{"compound": "Ca6Pd5Sn", "space_group": "Immm", "method": "r2SCAN", "B0 [GPa]": 57}
{"compound": "LaY2MgO", "space_group": "P4/mmm", "method": "r2SCAN", "B0 [GPa]": 65}
{"compound": "Cr2Ru", "space_group": "Fd-3m", "method": "r2SCAN", "B0 [GPa]": 274}
{"compound": "V6Ge5", "space_group": "Ibam", "method": "r2SCAN", "B0 [GPa]": 123}
{"compound": "Ca2Cr2O7", "space_group": "P-1", "method": "r2SCAN+U", "B0 [GPa]": 81}
{"compound": "Bi4Au3O12", "space_group": "Im-3", "method": "r2SCAN", "B0 [GPa]": 139}
{"compound": "Co3Ni", "space_group": "P-6m2", "method": "r2SCAN", "B0 [GPa]": 226}
{"compound": "zinc-blende HgSe", "space_group": "F-43m", "method": "r2SCAN+rVV10", "B0 [GPa]": 53, "experimental value": "bulk modulus 51.6 GPa (zinc blende, high-pressure elastic constant measurement)"}
{"compound": "ScIn2CrO6", "space_group": "R3", "method": "r2SCAN+U", "B0 [GPa]": 189}
{"compound": "SrEr2O4", "space_group": "Pnma", "method": "r2SCAN", "B0 [GPa]": 131}
{"compound": "Ti2PdPtGa2", "space_group": "P-6m2", "method": "r2SCAN", "B0 [GPa]": 160}
{"compound": "Nb2CuSb3", "space_group": "P-4m2", "method": "r2SCAN", "B0 [GPa]": 129}
{"compound": "Ti3WN4", "space_group": "Pm-3m", "method": "r2SCAN", "B0 [GPa]": 322}
{"compound": "Y4GePSe2", "space_group": "P2/m", "method": "r2SCAN", "B0 [GPa]": 79}
{"compound": "Sr3Pd3Zn8", "space_group": "Immm", "method": "r2SCAN", "B0 [GPa]": 47}
{"compound": "Mg4Ir3Zn", "space_group": "I4/mmm", "method": "r2SCAN", "B0 [GPa]": 130}
{"compound": "YB5O9", "space_group": "P21/c", "method": "r2SCAN", "B0 [GPa]": 94}
{"compound": "YAgCr2O8", "space_group": "I-4", "method": "r2SCAN", "B0 [GPa]": 105}
{"compound": "Mg7Ni2In2", "space_group": "Immm", "method": "r2SCAN", "B0 [GPa]": 57}
{"compound": "ScAlSi2", "space_group": "I-4m2", "method": "r2SCAN", "B0 [GPa]": 101}
{"compound": "Au2SiS3", "space_group": "Cmc21", "method": "r2SCAN+rVV10", "B0 [GPa]": 28}
{"compound": "Ti3PdO", "space_group": "I4/mcm", "method": "r2SCAN", "B0 [GPa]": 175}
{"compound": "Na3Sr", "space_group": "Immm", "method": "r2SCAN", "B0 [GPa]": 9}
{"compound": "CrNiRuAl", "space_group": "F-43m", "method": "r2SCAN", "B0 [GPa]": 206}
{"compound": "GaAl2", "space_group": "Pnma", "method": "r2SCAN", "B0 [GPa]": 80}
{"compound": "Mo2C", "space_group": "P-31m", "method": "r2SCAN", "B0 [GPa]": 312, "experimental value": "Mo2C (phase not stated): bulk modulus 307 GPa"}
{"compound": "Mg2Fe3Sn", "space_group": "R-3m", "method": "r2SCAN", "B0 [GPa]": 90}
{"compound": "CaTi2Pt2", "space_group": "I4/mmm", "method": "r2SCAN", "B0 [GPa]": 123}
{"compound": "Zr2Pd3Ag", "space_group": "P4mm", "method": "r2SCAN", "B0 [GPa]": 152}
{"compound": "Ba2Ag2ZnO2Se2", "space_group": "Cmce", "method": "r2SCAN", "B0 [GPa]": 56}
{"compound": "CaLaB12", "space_group": "Fm-3m", "method": "r2SCAN", "B0 [GPa]": 169}
{"compound": "ErPdGa", "space_group": "Pnma", "method": "r2SCAN", "B0 [GPa]": 109}